## AgGaSiSe4 [I-4]
PET-MAD-S 1.6 (machine-learned potential) results
cell volume per atom: 24.8 Å³ per atom

## VP4 [C2/c]
r2SCAN results
lowest Γ-point phonon frequency excluding acoustic modes (imaginary reported as negative): 163.2 1/cm

## Pd2PtAu [P4/mmm], on the lattice of Pd2CoAu
r2SCAN results
electronic DOS in a window of about ±0.2 eV centered on the Fermi energy: 1.394 states/eV per atom
average band velocity magnitude at EF: 2.905 10⁵ m/s

## ZnSnAsSb [R3m]
HISS+SOC results
theoretical lowest direct band-gap energy E_dir: 0.703 eV

## rocksaline MgMoN2, -1% uniaxial strain along [0001]
PET-OMat-S (machine-learned potential) results
Tr(κL)/3 at 300 K: 54.15 W/m·K
κL (⊥ c, 300 K): 66.92 W/m·K
κph ∥ c at 300 K: 28.61 W/m·K
Tr(κL)/3 at 300 K with zero isotopic mass variance: 65.80 W/m·K

## Sc3Ni2Zn [P4/mmm]
PBEsol results
electronic DOS in a window of about ±0.4 eV centered on the Fermi energy: 0.721 states/eV per atom
largest normal-mode wavenumber at the simulation cell's Brillouin-zone center: 266.7 1/cm

## InGa3N4 [R3m], +1.5% shear strain between [1-100] and [11-20]
SevenNet-0 (machine-learned potential) results
lowest Γ-point phonon frequency excluding acoustic modes (imaginary reported as negative): 76.45 1/cm

## SnGe3S8 [P1]
PBEsol results
S-wave velocity of the polycrystalline material: 1.815 km/s
Debye temperature (elastic): 204.7 K

## Ti2Pt2GeSi [R3m]
SevenNet-0 (machine-learned potential) results
ΔHf: -0.93 eV per atom

## TiSi2C3 [P3m1], at 10 GPa
GW (G₀W₀@PBEsol) results
theoretical lowest direct band-gap energy E_dir: 1.849 eV

## cubic Ba2BiTaO6
PBEsol results
cell volume per atom: 15.8 Å³ per atom

## Ga3Al2P4Sb [R3m]
r2SCAN results
remark: without LO-TO splitting
ω_max(Γ): 449 1/cm

## CsCl-type VFe
PBEsol results
electronic DOS in a window of about ±0.2 eV centered on the Fermi energy: 1.344 states/eV per atom
average band velocity magnitude at EF: 2.814 10⁵ m/s
spin polarization ratio near the Fermi energy: 60.15 %
largest atomic spin magnetic moment: 0.903 μ_B
experiment: ordered moment 0.9 μB (for Fe, ordered alloy, sublattice average, slight atomic disorder, neutron diffraction)

## Zn2SSe [P3m1], -0.5% biaxial strain in the (0001) plane
OFR2 results
theoretical band-gap energy: 1.71 eV

## InGaAl3N5 [R3m]
PBEsol results
hole eff. mass (directional harmonic avg.): 0.652 m₀
GH: 93.57 GPa
E_VRH: 239.3 GPa
single-crystal elastic constant C11: 329.7 GPa
single-crystal elastic constant C12: 110.2 GPa

## Ba2VO4 [I4/mmm]
HSE03 results
single-crystal elastic constant C44: 37.40 GPa
largest atomic spin magnetic moment: 0.843 μ_B
VRH Poisson's ratio: 0.273
isotropic aggregate VP: 5.251 km/s
S-wave velocity of the polycrystalline material: 2.936 km/s
Debye temperature (elastic): 394.0 K

## Mg4SeTe3 [I-42m], -0.8% biaxial strain in the (001) plane
PBEsol results
lowest Γ-point phonon frequency excluding acoustic modes (imaginary reported as negative): 53.19 1/cm
average high-frequency dielectric constant: 5.439
mean long-wavelength refractive index: 2.332
ne − no: 0.009

## MnFe2Al [Fm-3m]
HSE06 results
remark: not the ground state
electronic DOS in a window of about ±0.2 eV centered on the Fermi energy: 0.625 states/eV per atom
spin polarization ratio near the Fermi energy: -63.92 %
largest atomic spin magnetic moment: 4.000 μ_B

## MgTiGa2 [P4/mmm]
PBEsol results
mean ρ0 × λ over crystal directions: 14.85 10⁻¹⁶ Ω m²
ab-plane ρ × λ: 15.36 10⁻¹⁶ Ω m²
c-axis resistivity–mean free path product: 13.94 10⁻¹⁶ Ω m²
VRH Poisson's ratio: 0.212
isotropic aggregate VP: 5.734 km/s
S-wave velocity of the polycrystalline material: 3.468 km/s

## FeB-type HfSi
PBEsol results
cell volume per atom: 16.7 Å³ per atom
experiment: volume 16.97 Å³/atom (diffraction)

## BeZn4S3Te2 [R3m]
PET-OMat-S (machine-learned potential) results
bulk modulus B: 57 GPa

## YScPt [P4/nmm]
PET-OMat-S (machine-learned potential) results
remark: doubtful: the cell is unstable against strain in DFT
bulk modulus B: 81 GPa

## Rh2MgIn [P4/mmm]
PBEsol+DMFT results
long-time d-shell moment in the paramagnet (maximum over sites): 0.044 μ_B
maximum instantaneous local moment of a d shell: 1.081 μ_B
mass enhancement m*/m: 1.141

## Ruddlesden-Popper Ba2ZrO4 [I4/mmm]
r2SCAN results
cell volume per atom: 16.9 Å³ per atom
experiment: volume 17.16 Å³/atom (diffraction)

## monoclinic Cu2SiS3 [Cc]
OFR2 results
theoretical lowest direct band-gap energy E_dir: 1.293 eV
experiment: band gap 2.56 eV (powder)

## Rb2LiAlF6 [Fm-3m]
N12 results
remark: without LO-TO splitting
ω_max(Γ): 542 1/cm

## Mo2PtNi [Pmm2]
HSE12s results
electronic DOS in a window of about ±0.2 eV centered on the Fermi energy: 0.517 states/eV per atom
average band velocity magnitude at EF: 4.886 10⁵ m/s

## Be2SnGeP2As2 [C2]
HSE03 results
bulk modulus B: 78 GPa

## AuSn [P-6m2]
N12 results
remark: without LO-TO splitting
ω_max(Γ): 112 1/cm

## Cs2KMoF6 [Fm-3m]
Hartree-Fock results
remark: without LO-TO splitting
ω_max(Γ): 526 1/cm

## AuPd [Pmmn]
r2SCAN+SOC results
cell volume per atom: 16.1 Å³ per atom

## ScInAu2O6 [P2/m]
PBEsol results
remark: doubtful
ε(0): 16.8